First-principles data

| compound | symmetry | functional | result | measured |
|---|---|---|---|---|
| Mn₃B₄ | Immm, #71 | PBE | largest atom-resolved magnetic moment 1.66 μ_B; magnetic polarization J 0.44 T; absolute DOS spin polarization at E_F 18 %; min(E_non-FM) − E_FM -16 meV per magnetic atom | ordered moment = 2.92 μB (orthorhombic, for Mn, 4.2 K, Mn I site) |
| T′-Sm2CuO4 | I4/mmm | derived from VASP (r2SCAN) and from harmonic phonons (PBEsol) | PBEsol harmonic phonon heat capacity per unit volume at 298 K 2.63 MJ/(m³·K) | - |
| NaYNi2O4 | P4/mmm | r2SCAN | net spin moment 0.0 μB per atom | - |
| Ba2P2Se6 | P21/c | r2SCAN | E_f -1.2 eV/atom | - |
| LiBO₂ | I-42d, #122 | a calculation of effective masses (r2SCAN on HSE06's structure, without spin-orbit coupling) | mean hole effective mass m_h* 1.86 m_0; conduction-band density of states effective mass 0.54 m_0; electron effective mass in the lightest direction 0.47 m_0; effective electron mass m_n* in the direction of largest mass 0.58 m_0; vertical energy gap from the conduction band edge to the next band up 1.03 eV; hole DOS mass 4.68 m_0 | - |
| Ba₂CdAs₂ | Cmc2₁, #36 | r2SCAN+rVV10 | average volume per atom 32 Å³ per atom | volume = 32.18 Å³/atom (150 K, diffraction) |
| Li₂TlSb | Fm-3m, #225 | HSE06 | theoretical E_g 0.5 eV | - |
| zinc blende NaCl | - | r2SCAN | calculated density 1.65 g cm⁻³; energy relative to competing phases 113 meV/atom; cohesive energy E_c 3.17 eV/atom | NaCl (Fm-3m): cohesive energy = 640 kJ/mol (enthalpy of atomization); NaCl (halite, Fm-3m): density = 2.17 g/cm³ (298 K) |
| Li₆Al₂Sn | P-3m1, #164 | r2SCAN | average volume per atom 17 Å³ per atom | - |
| BiNbO₄ | C2/c, #15 | HSE06 | theoretical minimum vertical gap between the valence and conduction bands 3.81 eV | BiNbO4 (P-1): optical gap = 3.36 eV (at an unstated temperature, by diffuse reflectance, on a polycrystal) |
| Ba₃RuN₃ | P6₃/m, #176 | r2SCAN+rVV10 | largest atom-resolved magnetic moment 0.64 μ_B; magnetic polarization J 0.00 T; absolute DOS spin polarization at E_F 0.0 %; min(E_non-FM) − E_FM -53 meV per magnetic atom | - |
| WP | I41md | r2SCAN | average volume per atom 14 Å³ per atom | WP (Pnma): volume = 14.39 Å³/atom (diffraction) |
| Ra₂Ba₃Ge₃ | I4cm, #108 | r2SCAN | E_f -0.6 eV/atom | - |
| InGa₂Se₃ | C2/m, #12 | HSE06 | theoretical E_g 1.4 eV | - |
| Nb₉Pd | R-3m, #166 | r2SCAN+rVV10 | calculated density 8.94 g cm⁻³; energy relative to competing phases 38 meV/atom; cohesive energy E_c 6.58 eV/atom; electronic density of states at the Fermi level N(E_F) 0.96 per eV per atom | - |
| CaBC₅ | Amm2, #38 | r2SCAN, harmonic | r2SCAN wavenumber of the lowest Γ-point optical phonon (negative when imaginary) 143 cm-1; highest q = 0 phonon frequency from the analytic part of the r2SCAN dynamical matrix 1397 cm-1; DFT (r2SCAN) frequency of the lowest-lying period-doubling lattice mode (imaginary taken as negative) -12 cm-1; maximum phonon energy ħω_max (r²SCAN) 1398 cm-1 | - |